Simulation summary

- BaAuSi [P-6m2]: HSE06 density of states within about 0.4 eV of the Fermi level 0.559 states/eV per atom
- CrB-type NiB: RPA@r²SCAN formation energy -0.18 eV per atom [observed: formation enthalpy -46.4 kJ/mol (orthorhombic, 298 K)]
- HfRhPdAg [Pmmm]: PBEsol volume 15.7 Å³ per atom
- ordered Sn0.5Ge0.5O2 [I-4m2]: r2SCAN theoretical band gap 2.07 eV
- GdDyH6 [P-6m2], 1/1 SL: MACE-MPA-0 (machine-learned potential) formation energy -0.69 eV per atom
- ZrGeO4 [Cmmm]: rigid-ion Morse (force field) volume 11.1 Å³ per atom [observed: ZrGeO4 (I41/a): volume 10.41 Å³/atom (diffraction)]
- BaBiN3 [Pm-3m]: HSE06 volume 16.4 Å³ per atom
- Cd2ZnHgS4 [Pm], 1/1 SL: r2SCAN volume 24.0 Å³ per atom
- NbWFe2Co8 [P-4m2], 2 + 2 superlattice: r2SCAN density of states within about 0.4 eV of the Fermi level 1.062 states/eV per atom, spin polarisation near the Fermi level -52.09 %, largest spin moment on one atom 2.880 μB
- IrSn2 [Fm-3m]: rSCAN volume 21.5 Å³ per atom [observed: volume 21.22 Å³/atom (diffraction)]
- Sc4Mn2Fe2Si3Ge [Pm], 2/2 SL: r2SCAN theoretical band gap 0.00 eV
- B2 PdAl [Pm-3m]: PBEsol formation energy -0.90 eV per atom [observed: PdAl (phase not stated): formation enthalpy -39 kcal/mol (298 K)]
- Mg2Hg4S4TeSe [Cm]: HSE06 mean electron effective mass 0.12 electron masses
- CaZnBiH [P3m1]: PET-OMAD-S+D3(BJ) (machine-learned potential) volume 18.9 Å³ per atom
- TaWRu4In2 [R-3m], 1/1 SL: r2SCAN density of states within about 0.4 eV of the Fermi level 0.818 states/eV per atom
- NaSrSb [F-43m]: r²SCAN+D3(BJ) hole mass (harmonic mean over directions) 3.295 m_e
- MnCoN2 [P-4m2], 2/2 SL: LDA density of states within about 0.4 eV of the Fermi level 0.782 states/eV per atom
- SrCoPdGa [Pmm2], 1 + 1 superlattice: optB88-vdW density of states within about 0.4 eV of the Fermi level 0.790 states/eV per atom, spin polarisation near the Fermi level -48.63 %, largest spin moment on one atom 1.114 μB
- PdPtB [Pmn21], 1/1 SL: MACE-MPA-0 (machine-learned potential) (remark: doubtful: it relaxed to a cell whose proportions differ from the given one's by over 8%) formation energy -0.28 eV per atom
- CdZn5Se3S3 [R3], 1/1 SL: LDA (remark: doubtful: it includes the strain energy of another functional's geometry) formation energy -0.71 eV per atom
- NbAs [I41md]: PET-MAD-S 1.6 (machine-learned potential) shear modulus (Hill average) 87.64 GPa, Young's modulus (Hill average) 221.2 GPa, elastic constant C11 261.8 GPa, elastic constant C12 131.7 GPa, elastic constant C13 107.5 GPa, elastic constant C33 199.0 GPa
- SrCaO2 [P-3m1], 3 + 3 superlattice: r2SCAN density 4.265 g/cm³, mean distance to the nearest neighbour 2.489 Å, lattice constant a 3.527 Å, lattice constant c 17.32 Å, mean distance from Sr to its 6 nearest neighbours 2.545 Å, mean distance from Ca to its 6 nearest neighbours 2.448 Å
- CsCu2Cl2I [P21/m]: PBEsol formation energy -0.97 eV per atom
- ferroelectric LiTaO3 [R3c]: r2SCAN formation energy -2.95 eV per atom [observed: formation enthalpy -1416 kJ/mol, or -2.935 eV/atom (rhombohedral, powder, 298 K, oxide melt solution calorimetry with thermochemical cycle)]